First-principles data

revPBE+D3 run on GdSi (space group Pnma, #62) finished: mean atomic volume = 21 Å3/atom; vs lab value: volume 22.12 Å³/atom (diffraction)
r²SCAN-L run on BiKSe₂ (space group R-3m, #166) finished: mean atomic volume = 30 Å3/atom; vs lab value: volume 30.22 Å³/atom (298 K, diffraction)